First-principles data

We ran DFT (PBEsol) on TiSi₂C₃ [I4̄m2] (biaxially strained by +3% in the (001) plane) and found that its electron band mass is 0.30 m_0.
When Cd₂CaAs₂ [P3̄m1] (keeping the CaZn₂As₂ lattice) is calculated with r2SCAN meta-GGA, the electron band mass is 0.12 m_0.
We ran mBJ on ZnSiN₂ [R3̄m] and found that its electron band mass is 0.46 m_0.
We ran DFT (PBE) on rhombohedral GaLaO₃ [R3̄c] and found that its electron band mass is 0.49 m_0.
We ran TPSS on magnesite (MgCO₃) [R3̄c] (biaxially strained by +0.5% in the (0001) plane) and found that its electron band mass is 1.19 m_0.
We ran r2SCAN+D3(BJ) on AlIn₂PAs₂ [I4̄m2] and found that its electron band mass is 0.09 m_0.
We ran DFT (PBEsol) on In₂BP₃ [I4̄m2] (remark: doubtful: the gap is so narrow that the bands may be inverted) and found that its electron band mass is 0.28 m_0.
Measurements on ZnS (P63mc) find an electron mass of 0.28 m_e (experimental value quoted from Madelung's 1992 compilation). We ran DFT (PBEsol) on hexagonal ZnS and found that its electron band mass is 0.17 m_0.
Measurements on unstrained SiC (zincblende, F-43m) find an electron mass of 0.31 m_e. When 3C-SiC (+2% uniaxial deformation along [110]) is calculated with r2SCAN meta-GGA, the electron band mass is 0.30 m_0.
When antifluorite Rb₂S (+0.75% uniaxial deformation along [001]) is calculated with DFT (PBEsol), the electron band mass is 0.34 m_0.
Measurements on CdSe (F-43m) find an electron mass of 0.119 m_e (film, doped, 10.5 nm, 4.2 K, cyclotron resonance). When zinc-blende CdSe (+1% (001) biaxial strain, out-of-plane dimension fixed) is calculated with DFT (PBE), the electron band mass is 0.06 m_0.
As measured, SiO2 (amorphous) has an electron mass of 0.5 m_e (film, tunnelling effective mass, thermally grown thin oxide, Fowler-Nordheim tunnelling). We ran r2SCAN meta-GGA on beta-cristobalite SiO₂ [I4̄2d] (under uniaxial strain of +2% in the [001] direction, other dimensions fixed) and found that its electron band mass is 0.54 m_0.